B5CN4 (Pmma) was studied in r²SCAN, where its E_f equals -0.99 eV per atom. HgSiO3 (R-3) was studied in r²SCAN0, where its volume per atom equals 16.7 Å³ per atom. vanadium tungsten silicide (VW2Si6) (I4/mmm) was studied in r²SCAN, where its volume per atom equals 13.1 Å³ per atom. intermetallic Mg3Ta3Pd4 (P4/mmm) (spin-orbit: if heavy) was studied in Ziman's formula (on r²SCAN's electron-phonon coupling, with PBEsol's spin-orbit correction), where its d ln ρe-ph/dT at T = 300 K (r2SCAN, SOC-corrected where applicable) equals 0.352 % per K. Within r²SCAN+rVV10, AlSi3C3N (R3m) is found to have an E_f of -0.63 eV per atom. Dy4MgAl3B16 (Pmm2) was studied in r²SCAN, where its shear modulus of elasticity equals 159 GPa and its Young's modulus equals 369 GPa. nickel vanadium oxide (NiV2O6) (C2/m) (gap: HSE06, wavelength: 193, period: 100, width: 30, height: 180) was studied in Meep, on r²SCAN+U with the gap of HSE06, where its 193 nm extinction ratio as a wire-grid polarizer equals 52.0 dB and its transmittance of the wire-grid polariser at a wavelength of 193 nm equals 22 %. Within r²SCAN, the (102) surface of GeTe2 (I41/acd) is found to have a surface energy σ of 0.22 J m⁻². BeSi4S9 (P42/mnm) was studied in r²SCAN, where its density ρ equals 2.12 g/cc, its energy above the lowest-energy combination of other phases equals 26 meV atom⁻¹ and its cohesive energy equals 4.31 eV per atom. AlSbO4 (Cmmm) was studied in DD-RSH-CAM with spin-orbit coupling, where its computed excess of the smallest direct bandgap over the fundamental bandgap at the DD-RSH-CAM level equals 0.00 eV. In the lab, ScNiSb (F-43m) shows a thermal conductivity of 8.1 W/(m K) (295 K, measured total). half-Heusler ScNiSb (F-43m) (temperature: 300) was studied in HSE06, where its κL along c at 300 K (HSE06, phonon BTE) equals 14.43 W m-1 K-1 and its relative increase in HSE06 κph at T = 300 K with all elements monoisotopic equals 3.5 %. Within r²SCAN, Tb2PS (R-3m) (remark: 4f moments left out) is found to have a net magnetization of 0.00 μB per atom. IrPt (R-3m) was studied in the Boltzmann equation for a metal (r²SCAN, scaled by Ziman's formula, with PBEsol's spin-orbit correction), where its electrical resistivity due to phonon scattering at 77 K in the Ziman approximation, using r2SCAN with any correction for spin-orbit interaction equals 2.23 micro-ohm cm. Within r²SCAN, titanium niobium boride (TiNbB4) (Immm) is found to have a resistivity ρ at 300 K of 6.0 micro-ohm cm. A (101) slab of thallium gold sulfide (TlAuS) (P42/nmc) was studied in r²SCAN, where its surface energy σ equals 0.24 J m⁻². Within anisotropic Eliashberg theory in r²SCAN, ordered CuSn0.75Ge0.25 (P-6m2) is found to have an anisotropic Eliashberg Tc (r2SCAN) of 0.5 K. Within r²SCAN, a (121) slab of calcium nickel oxide (CaNi2O4) (P2/c) is found to have a surface energy σ of 0.60 J m⁻². CoAg3 (P4/nmm) was studied in r²SCAN, where its bulk modulus K equals 118 GPa. Within r²SCAN, intermetallic TiFeIrAl (F-43m) (temperature: 300, carriers: electrons, doping: 19) is found to have a thermoelectric power factor (PF) anisotropy ratio, best/worst axis, with electron doping optimised for the best axis (AMSET, T = 300 K) of 1.0, a peak n-type ZT at 300 K with an assumed lattice thermal conductivity of 1.52, an electron deformation potential of 2.3 eV, an optical dielectric constant (AMSET input) of 28.5, a static dielectric constant used in AMSET of 44.7 and an effective PO phonon energy ħω_PO of 44 meV. Within r²SCAN+rVV10, Si4B30As4P (P-1) is found to have a net magnetization of 0.00 μB per atom. Within r²SCAN, the (115) surface of La3Ni3Si7 (Amm2) (no spin) is found to have a surface energy σ of 1.23 J m⁻². ordered Sb2Te0.5Se2.5 (P21/m) was studied in r²SCAN+rVV10, where its bulk modulus K equals 27 GPa. TcGa2Sn (P-421m) was studied in HSE06, where its computed bandgap energy equals 0.48 eV. Within the Boltzmann equation for a metal (r²SCAN, scaled by Ziman's formula, with PBEsol's spin-orbit correction), Hf2TaBe2Ge2 (Immm) (spin-orbit: if heavy) is found to have an electrical resistivity due to phonon scattering at 77 K in the Ziman approximation, using r2SCAN with any correction for spin-orbit interaction of 2.81 micro-ohm cm. Within r²SCAN, the cubic TiAl3(221) surface is found to have a surface energy σ of 1.39 J m⁻². HgCd2SeS2 (Imm2) (bands: hse06, direction: fastest, kelvin: 300, field: 100, length: 50) was studied in ensemble Monte Carlo (on r²SCAN's valleys corrected by HSE06), where its peak drift velocity vp of electrons equals 1.98 10⁷ cm/s, its applied field needed to bring electrons to 90% of their highest drift velocity equals 23 kV/cm, its mean electron velocity over the first 50 nm of travel (E = 100 kV/cm) equals 3.58 10⁷ cm/s and its Monte Carlo electron mobility along the field equals 910 cm²/Vs. Experimentally, ZnGa2Te4 (I-4) has a density of 5.67 g/cm³ (defect chalcopyrite, structure uncertain). Within r²SCAN+rVV10, defect chalcopyrite ZnGa2Te4 (I-4) is found to have a density ρ of 5.64 g/cc, an energy above the lowest-energy combination of other phases of -17 meV atom⁻¹ and a cohesive energy of 2.98 eV per atom. Experiment gives Cu2ZnGeTe4 (I-42m) a density of 6.067 g/cm³ (stannite, 300 K, X-ray). Within r²SCAN, Cu2ZnGeTe4 (I-42m) is found to have a density ρ of 5.92 g/cc, an energy above the lowest-energy combination of other phases of 12 meV atom⁻¹, a cohesive energy of 3.01 eV per atom and a N(EF) of 0.04 per eV per atom. Within r²SCAN, protactinium uranium carbide (Pa2U2C3) (C2/m) is found to have a volume per atom of 17.3 Å³ per atom. Mg2Hg2Te3I2 (P-3m1) was studied in r²SCAN+rVV10, where its volume per atom equals 32.9 Å³ per atom. Within PBEsol, intermetallic Pr2CuSn4 (Pnma) is found to have a density ρ of 7.83 g/cc and a N(EF) of 0.34 per eV per atom. Within r²SCAN+rVV10, AuScO2 (R-3m) is found to have a density ρ of 8.33 g/cc and a cohesive energy of 5.89 eV per atom.